Computed values

Compound; Space group; Case; Functional; Remark; Result; measured
triclinic PN2Br5; #1; -; rVV10; doubtful; harmonic average of the effective mass of holes over crystal directions 3.106 m_e; -
tetragonal InAsO4; #82; -; MGGAC; -; CBM effective mass 0.52 m_e; -
orthorhombic SnGeSi; #44; -; vdW-DF-cx; -; "density of states within about 0.2 eV of the Fermi energy 0.472 states/eV per atom; average Fermi velocity 11.57 10⁵ m/s"; -
tetragonal PbGe3Te8; #89; -; r2SCAN; -; cell volume per atom 29.8 A^3/atom; -
rock-salt MgSe; Fm-3m; +1.8% shear strain between [110] and [001]; PBEsol; -; "elastic strain energy 0.883 meV per atom; stress in shear 0.777 GPa"; -
orthorhombic MgNi5; #65; -; HSE06; -; net spin moment 0.57 μB/atom; -
MoNi2; Cmcm; on the lattice of MoRh2; r2SCAN+rVV10; -; density of states within about 0.2 eV of the Fermi energy 0.909 states/eV per atom; -
monoclinic Ge4S2SeTe; #8; under 1.5 GPa; r2SCAN; doubtful: the k-points may have missed a band edge, or a crossing of bands; calculated band gap 0.53 eV; -
rhombohedral Cu3VS3Te; #160; -; PBEsol; -; "single-crystal elastic constant C13 33.94 GPa; single-crystal elastic constant C33 78.72 GPa; single-crystal elastic constant C44 33.89 GPa; Voigt-Reuss-Hill Poisson ratio ν_VRH 0.255; speed of sound (longitudinal, polycrystalline) 4.194 km/s; aggregate shear-wave velocity V_S 2.407 km/s"; -
tetragonal BeZnS2; #115; (001) biaxial strain, ε = +1.5%; PBEsol; -; lowest optical phonon frequency at Γ (imaginary shown as negative) 146.1 cm^-1; -
Na2HfO3; C2/c; -; r2SCAN+D3(BJ); -; cell volume per atom 14.5 A^3/atom; -
Ga2Se2S; Cm; -; evGW0@r2SCAN; -; calculated smallest valence-to-conduction band gap at the same k-point 2.201 eV; -
tetragonal Sr2Ga3Al4Si; #115; -; MACE-MPA-0 (machine-learned potential); without LO-TO splitting; maximum zone-center phonon frequency (no LO-TO splitting) 283 cm^-1; -
tetragonal Cs2H2S; #139; -; DSH; -; calculated band gap 4.58 eV; -
monoclinic Cs2Al2Sb2S; #12; -; PET-OMAD-S (machine-learned potential); without LO-TO splitting; maximum zone-center phonon frequency (no LO-TO splitting) 393 cm^-1; -
cubic perovskite CaSnO3; -; -; HSE06; -; "density ρ 5.314 g/cm3; avg. NN distance r_NN 2.173 Å; lattice parameter a 4.013 Å; mean Sn-site bond distance (CN = 6) 2.006 Å"; "a = 3.8 Å (diffraction); CaSnO3 (perovskite type, Pnma): density 5.572 g/cm³ (X-ray cell volume)"